{"formula": "SiC", "sg": "P42/mnm", "xc": "r²SCAN", "atomic volume [A^3/atom]": 10.8, "expt.": "SiC (R3m): volume 10.36 Å³/atom (diffraction)"}
{"formula": "LaAsSe", "sg": "Pnma, orthorhombic", "xc": "r²SCAN", "atomic volume [A^3/atom]": 25.8}
{"formula": "LaTa3O9", "sg": "Pmmm, orthorhombic", "xc": "r²SCAN", "atomic volume [A^3/atom]": 14.1, "expt.": "LaTa3O9 (Pnma): volume 12.11 Å³/atom (diffraction)"}
{"formula": "Pb3ZnO4", "sg": "P-43n, cubic", "xc": "r²SCAN", "atomic volume [A^3/atom]": 16.9}